Simulation summary

Formula, Space group, Case, Functional, Volume per atom [Å³/atom], experiment
Mg4PdIn, "I422, #97", -, GGA-PBEsol, 20.7, -
MgZn3Si2S8, "R-3m, #166", -, GGA-PBEsol, 17.8, -
SrHfF6, "Fm-3m, #225", starting from the Fm-3m structure, PET-MAD-S 1.6+D3(BJ) (machine-learned potential), 21.4, "SrHfF6 (P21/c): volume 15.94 Å³/atom (293 K, diffraction)"
GaAlN2, P2/m, -, r2SCAN-L, 8.9, -